Calculated properties

[r2SCAN meta-GGA] Ag₃Mg₄Mo₆O₂₄ (P1̄): magnetization = 0.022 T, spin polarization P at the Fermi energy = -100 %
[r2SCAN meta-GGA] ZrTaFe (Imma): theoretical E_gap = 0.00 eV
[r2SCAN meta-GGA] SrNb₇O₉ (P4/mmm): intraband plasma frequency = 2.95 eV, square root of the mean-square Fermi velocity = 4.30 ×10⁵ m/s, interconnect figure of merit ρλ = 26.3 ×10⁻¹⁶ Ω m², minimum plasma energy ħω_p = 1.65 eV, max. plasma freq. = 3.41 eV, figure of merit ρλ along the optimal transport axis = 20.0 ×10⁻¹⁶ Ω m²
[r²SCAN+rVV10] RbCeS2 (R-3m): N_V (300 K) = 2.4e+21 cm⁻³, E(VB) − E(VB−1) in the spin channel of the valence-band maximum = 2.10 eV, separation of the valence-band edges of the two spin channels = 2.07 eV
[r2SCAN meta-GGA] Ca6GaSn2 (P-62m): principal EFG component V_zz at the Ga site = 1.94 ×10²¹ V/m², quadrupole asymmetry parameter for gallium = 0.00, Ga quadrupolar coupling magnitude = 8.04 MHz, highest zero-field quadrupole resonance frequency of the Ga nuclei = 4.02 MHz, principal EFG component V_zz at the Sn site = 13.6 ×10²¹ V/m², quadrupole asymmetry parameter for tin = 0.00
[r2SCAN meta-GGA] Pd₃PtAu₂ (P4/mmm): imaginary part of the interband dielectric function at 0.5 eV = 87, imaginary part of the interband dielectric function at 0.75 eV = 65, imaginary part of the interband dielectric function at 1 eV = 41, imaginary part of the interband dielectric function at 1.25 eV = 31, imaginary part of the interband dielectric function at 1.5 eV = 25, imaginary part of the interband dielectric function at 2 eV = 17
[r²SCAN+rVV10] indium(III) bromide (C2/m): pressure derivative of the band gap = -47.7 meV/GPa, theoretical volumetric deformation potential of the energy gap = 0.73 eV, theoretical direct band gap deformation potential ∂E_g,dir/∂ln V = 1.15 eV, bulk modulus = 15.2 GPa
[r2SCAN meta-GGA] Ca₃Ga₄Ge₄ (Immm): ⟨V_Bader⟩(Ca) = 14.7 Å3, ⟨V_Bader⟩(Ga) = 20.1 Å3, ⟨V_Bader⟩(Ge) = 27.6 Å3
[r²SCAN+U] Cu2Mg3(AsO4)3 (C2/c): convex hull distance ΔE_hull = 0.0 meV/atom, ρ = 4.32 g cm⁻³
[r2SCAN meta-GGA] YNiB₄ (Cmmm): ⟨V_Bader⟩(Y) = 12.4 Å3, ⟨V_Bader⟩(Ni) = 10.2 Å3, ⟨V_Bader⟩(B) = 8.8 Å3
[r2SCAN meta-GGA] PaRu₂Au (P4/mmm): shortest Pa–Ru distance = 2.85 Å, shortest Ru–Au distance = 2.85 Å
[r²SCAN+rVV10] BaGa₂Te₄ (P4/nbm): convex hull distance ΔE_hull = 0.0 meV/atom, cohesive energy of the solid = 3.55 eV atom⁻¹, ρ = 5.38 g cm⁻³, ΔH_f (incl. SOC) = -0.925 eV atom⁻¹
[r2SCAN meta-GGA] actinium oxide (P3̄m1): density of states effective mass for electrons = 0.33 m_e, effective density of states in the conduction band at room temperature = 4.8e+18 cm⁻³, splitting between the lowest and second-lowest conduction bands = 1.40 eV, valence-band hole effective mass = 1.9 m_e, valence-band density-of-states effective mass = 7.6 m_e, N_V (300 K) = 5.2e+20 cm⁻³
[r²SCAN shifted to the HSE06 gap] Sr4HfZr3O12 (P-1): long-wavelength refractive index = 1.98, electronic part of the relative permittivity (ε_el) = 3.90, RI at 589 nm = 2.01, static electronic birefringence = 0.010, Δn(589 nm) = 0.011, ν_d = 40
[r2SCAN meta-GGA] CuZn₂Al (Pmmn): G = 56.2 GPa, Young's modulus = 143 GPa, Poisson's ratio σ = 0.28, ρ = 6.76 g cm⁻³, bulk modulus = 102 GPa, A^U = 1.0
[r²SCAN+rVV10] PtVSe₄ (Cm): theoretical E_gap = 0.31 eV
[r²SCAN+rVV10] RbCu₂(CN)₃·H₂O (P2₁/c): V/N = 14.6 Å³ per atom [measured: volume = 15.65 Å³/atom (diffraction)]
[r2SCAN meta-GGA] Ba₂Mg₅Ag₄ (Fmmm): imaginary part of the interband dielectric function at 0.5 eV = 108, imaginary part of the interband dielectric function at 0.75 eV = 63, imaginary part of the interband dielectric function at 1 eV = 36, imaginary part of the interband dielectric function at 1.25 eV = 22, imaginary part of the interband dielectric function at 1.5 eV = 17, imaginary part of the interband dielectric function at 2 eV = 11
[r²SCAN+U] sarcopside ferrous phosphate (P2₁/c): average electron effective mass = 40.00 m_e
[r2SCAN meta-GGA] LaGa₂Al₂ (P4/nmm): unscreened free-carrier plasma energy ħω_p = 4.43 eV, smallest eigenvalue of the unscreened plasma frequency tensor = 3.95 eV, first (lowest) plasmon energy = 13.53 eV, localised surface plasmon Q factor (−ε_1/ε_2) for 633 nm light = 0.14, absorptance averaged over the solar spectrum in the opaque limit = 35 %, VLT (10 nm film) = 17 %
[r²SCAN+rVV10] Ag₂GeSiSe₄ (Pmn2₁): average electron effective mass = 0.54 m_e
[r2SCAN meta-GGA] Pt₂NiGe (Fmmm): C44 = 98.7 GPa, C55 = 52.8 GPa, C66 = 67.4 GPa
[r2SCAN meta-GGA] TiTa₁₄Nb (Cmmm): ⟨V_Bader⟩(Ti) = 11.2 Å3, ⟨V_Bader⟩(Ta) = 18.5 Å3, ⟨V_Bader⟩(Nb) = 17.4 Å3
[r2SCAN meta-GGA] Ni2IrPt2 (R-3m): theoretical band gap in the presence of spin-orbit coupling = 0.00 eV